First-principles data

In3GaAs2Sb2 (C2/m) by r²SCAN+SOC → formation energy -0.05 eV/atom
ScAlN2 (P-4m2, no. 115), (001) in-plane biaxial strain of -2% by HSE06 → calculated E_gap 3.38 eV
SnGeTe3 (R-3, no. 148) by LDA → density of states within about 0.2 eV of the Fermi energy 0.482 states/eV per atom
Ca4Cu3AuGa2 (Cm, no. 8) by r²SCAN+SOC → V/N 21.1 Å³ per atom
BaTaBiO6 (P312) by AM05 → formation energy -2.13 eV/atom
lead dioxide (I4/m, no. 87), uniaxial strain ε = -4.5% along [110] by r²SCAN (remark: without LO-TO splitting) → highest phonon wavenumber at q = 0 (without LO–TO splitting) 629 cm^-1; vs measured: unstrained PbO2 (P42/mnm): highest zone-centre phonon = 653 cm⁻¹ (Raman)
Rh2Ni3 (Immm, no. 71) by PBEsol+DMFT → highest long-lived on-site d-electron moment in the paramagnetic (PM) phase 0.252 μ_B, largest instantaneous d-shell magnetic moment 1.265 μ_B, m*/m_band 1.666
Ti2Rh4SiGe (Cmmm, no. 65), (001) in-plane biaxial strain of -0.75% by PBEsol → calculated E_gap 0.00 eV
Mo3W5 (Pmm2, no. 25) by r²SCAN → room-temperature resistivity 15.6 μΩ·cm
VIr2Zn (P4/mmm), -2% biaxial strain in the (001) plane by PBEsol → density of states within about 0.2 eV of the Fermi energy 0.793 states/eV per atom, mean Fermi speed 4.951 10⁵ m/s, strain energy Es 9.141 meV atom⁻¹, average in-plane stress (tensile positive) -5.277 GPa
Ti2ZnN (C2/m, no. 12) by optPBE-vdW → calculated E_gap 0.00 eV
dicopper tin trisulfide (Imm2, no. 44), (001) in-plane biaxial strain of +2% by HISS (remark: doubtful) → calculated direct band gap 1.095 eV